First-principles data

[GW (G0W0@r2SCAN)] JBW-type SiO2, point defect F_O (site 2 of 4), on 1 of 24 sublattice sites (remark: doubtful: the cell's symmetry or starting geometry may have kept it from a lower structure): calculated widest gap near the Fermi level = 4.602 eV, calculated gap between filled and empty levels = 4.602 eV; vs expt.: undoped SiO2 (phase not stated): band gap = 9.0 eV (300 K)
[DFT-HSE06] In3SeF7, sheet: calculated widest gap near the Fermi level = 4.331 eV, calculated gap between filled and empty levels = 4.331 eV
[DFT-HSE06] Pb6S2Se3Te [No. 12], point defect P_S, 25% P substitution: calculated widest gap near the Fermi level = 0.696 eV, calculated gap between filled and empty levels = 0.000 eV
[LC-ωPBE] pyrite-type PbO2 [Pa-3], Ge substituting for Pb, 12.5% Ge (remark: doubtful): calculated widest gap near the Fermi level = 4.700 eV, calculated gap between filled and empty levels = 4.700 eV; vs expt.: undoped PbO2 (β, P42/mnm): optical gap = 1.7 eV
[DFT-HSE06] HfSiO4 [No. 141], point defect Ge_O, on 1 of 24 sublattice sites (remark: doubtful): calculated widest gap near the Fermi level = 2.292 eV; vs expt.: undoped HfSiO4 (amorphous): band gap = 6.0 eV
[M06-SX] InMnAgTe3 [No. 1], point defect Se_Te (next to 1 Ag, 1 In and 2 Mn), on 1 of 18 sublattice sites: calculated widest gap near the Fermi level = 1.385 eV, calculated gap between filled and empty levels = 1.385 eV, net spin moment of the cell = 0.000 μB, largest spin moment on one atom = 4.526 μB
[LAK] GaCuSi2O6 [No. 146]: calculated widest gap near the Fermi level = 1.131 eV, calculated gap between filled and empty levels = 0.867 eV
[DFT-HSE06] Zn2HgS3 [No. 146], point defect Te_S (site 2 of 4), on 1 of 24 sublattice sites: calculated widest gap near the Fermi level = 1.946 eV, calculated gap between filled and empty levels = 1.946 eV
[DD-RSH-CAM] In3Ga2N5 [I-4m2]: calculated widest gap near the Fermi level = 1.127 eV, calculated gap between filled and empty levels = 1.127 eV
[DFT-r2SCAN] 3C-SiC, point defect Nb_Si, on 1 of 27 sublattice sites: calculated widest gap near the Fermi level = 1.699 eV, calculated gap between filled and empty levels = 0.000 eV; vs expt.: undoped SiC (F-43m): band gap = 2.3 eV
[DFT-r2SCAN] Ga3Al5Sb8 [R3m], neutral Ga vacancy (site 3 of 3), 48-atom cell: calculated widest gap near the Fermi level = 0.292 eV, calculated gap between filled and empty levels = 0.000 eV
[DFT (LDA)] Zn2MgS3 [No. 119], neutral point defect Zn_Mg, 30-atom simulation cell: calculated widest gap near the Fermi level = 2.364 eV, calculated gap between filled and empty levels = 2.364 eV
[DFT-HSE06] Tl3SCl [No. 12], point defect Ca_Tl (next to 3 S), on 1 of 18 sublattice sites: calculated widest gap near the Fermi level = 0.708 eV, calculated gap between filled and empty levels = 0.000 eV
[HISS] chalcopyrite GaCuS2 [No. 122], point defect P_Ga, on 1 of 8 sublattice sites: calculated widest gap near the Fermi level = 2.091 eV, calculated gap between filled and empty levels = 2.091 eV; vs expt.: undoped GaCuS2 (I-42d): band gap = 2.43 eV
[DFT-HSE06] Al6BP7 [No. 160], neutral point defect P_i, 42-atom simulation cell: calculated widest gap near the Fermi level = 0.500 eV, calculated gap between filled and empty levels = 0.000 eV
[r2SCAN+rVV10] CuMg5O6 [No. 12], point defect Ag_Cu, on 1 of 4 sublattice sites: calculated widest gap near the Fermi level = 2.427 eV, calculated gap between filled and empty levels = 0.569 eV
[DFT-HSE06] ordered In0.25Ga0.75N [No. 115], point defect C_N (next to 2 Ga and 2 In), on 1 of 16 sublattice sites: calculated widest gap near the Fermi level = 1.305 eV, calculated gap between filled and empty levels = 0.000 eV; vs expt.: In0.25Ga0.75N (alloy, wurtzite, P63mc): band gap = 2.71 eV (film, spectroscopic ellipsometry)
[rMS-RPBEl] ordered GaSe0.25S0.75 [No. 187], point defect Ge_Ga (site 4 of 4), on 1 of 24 sublattice sites: calculated widest gap near the Fermi level = 0.811 eV, calculated gap between filled and empty levels = 0.000 eV
[vdW-DF2] HP-Bi2O3, point defect Cd_Bi (5-fold site), 12.5% Cd substitution: calculated widest gap near the Fermi level = 1.865 eV, calculated gap between filled and empty levels = 0.000 eV; vs expt.: undoped Bi2O3 (phase not stated): band gap = 2.8 eV (300 K, direct)
[DFT-HSE06] 3R-InAgO2, point defect Mn_In, on 1 of 7 sublattice sites (remark: doubtful): calculated widest gap near the Fermi level = 1.547 eV; vs expt.: undoped InAgO2 (α, delafossite, R-3m): band gap = 1.9 eV
[DFT-HSE06] RuAl2 [Fddd], Zr substituting for Al, 1 in 16: calculated widest gap near the Fermi level = 0.517 eV, calculated gap between filled and empty levels = 0.000 eV; vs expt.: undoped RuAl2 (Fddd): band gap = 0.3 eV (polycrystal, 95% dense, Arrhenius fit of resistivity above 500 K)
[r2SCAN+D3(BJ)] GaAl5N6 [P3m1]: calculated widest gap near the Fermi level = 4.194 eV, calculated gap between filled and empty levels = 4.194 eV
[vdW-DF-cx] rhombohedral BiAlO3 [R3c], Sb substituting for Bi, 7.14% Sb: calculated widest gap near the Fermi level = 2.946 eV, calculated gap between filled and empty levels = 2.946 eV
[r2SCAN+D3(BJ)] ZnSnMg2O4 [No. 25], point defect Au_Zn, on 1 of 4 sublattice sites: calculated widest gap near the Fermi level = 0.703 eV, calculated gap between filled and empty levels = 0.082 eV